DFT results

Ba₂HfSbO₆ (No. 160) | HSE | theoretical band gap 3.3 eV
brannerite-type CdV₂O₆ (No. 12) | G0W0 with spin-orbit coupling | theoretical band gap 3.8 eV
AgBe3ScS5 (R3m) | r²SCAN | theoretical band gap 1.3 eV
NaNbBr₂Cl₆ (No. 2) | HSE | theoretical band gap 2.5 eV
cesium barium fluoride (Cs₃BaF₅) (No. 187) | HSE | theoretical band gap 7.3 eV
Ga₄SbAs₂P (No. 121) | HSE | theoretical band gap 1.3 eV
PbGeO₃ (No. 148) | HSE | theoretical band gap 3.9 eV; vs expt.: PbGeO3 (phase not stated): optical gap = 3.94 eV (powder, nanostructure, flower-like microstructures of nanorods 100-300 nm wide, optical absorption edge)
magnesium molybdenum nitride (Mg₃MoN₄) (No. 31) | HSE | theoretical band gap 4.3 eV
lanthanum platinum oxide (La₂PtO₂) (No. 139) | HSE | theoretical band gap 1.2 eV
barium chromium sulfide (BaCrS₂) (No. 129) | HSE | theoretical band gap 1.1 eV
barium calcium nickel phosphide (BaCaNi₄P₄) (No. 123) | r²SCAN | theoretical band gap 0.0 eV
lithium indium antimonide (Li₂InSb) (No. 225) | HSE | theoretical band gap 0.0 eV
Au₂SO₄ (No. 21) | DD-r2SCANH with spin-orbit coupling | theoretical band gap 2.5 eV
CaSn₂Ge₃Te₆ (No. 6) | rev-vdW-DF2 | theoretical band gap 0.5 eV
copper zinc tin phosphide (CuZnSn₃P₅) (No. 4) | HSE | theoretical band gap 1.1 eV
lead bromide (PbBr₂) (No. 189) | HSE | theoretical band gap 3.1 eV; vs expt.: PbBr2 (Pnma): band gap = 4.1 eV (8 K, two-photon excitation spectroscopy)
Sb₃AsO₆ (No. 2) | HSE | theoretical band gap 4.0 eV
cesium aluminum hydride (Cs₂AlH₅) (No. 107) | HSE | theoretical band gap 2.8 eV
potassium cobalt hydride (K₂CoH₅) (No. 123) | HSE | theoretical band gap 3.3 eV
potassium tantalum oxide (K₃TaO₄) (No. 189) | HSE | theoretical band gap 4.5 eV
BiCuO2 (R-3m) | HSE | theoretical band gap 1.7 eV
niobium cobalt germanide (Nb₄CoGe) (No. 124) | r²SCAN | theoretical band gap 0.0 eV
Fr2MgH4 (C2/m) | DD-r2SCANH with spin-orbit coupling | theoretical band gap 5.8 eV
cesium lithium calcium sulfide (CsLiCaS₂) (No. 119) | r²SCAN | theoretical band gap 3.8 eV
Li₂Be₂SbAs (No. 156) | HSE | theoretical band gap 1.5 eV
Na₂CaSbH (No. 123) | HSE | theoretical band gap 1.1 eV
HBO₂ (No. 36) | HSE | theoretical band gap 8.6 eV
thorium cadmium carbide (Th₃Cd₂C) (No. 65) | r²SCAN | theoretical band gap 0.0 eV
potassium lithium sulfide (KLiS) (No. 129) | HSE | theoretical band gap 4.3 eV
WTe2 (P-6m2) | HSE | theoretical band gap 1.4 eV; vs expt.: WTe2 (Pmn21): band gap = 0.07 eV (nanostructure, 1 layer, micro-focus laser ARPES at 30-40 K)
ThVB4 (Pbam) | GGA-PBEsol | theoretical band gap 0.0 eV
Be2PdS3 (P42/mmc) | an optimally tuned hybrid with spin-orbit coupling | theoretical band gap 2.7 eV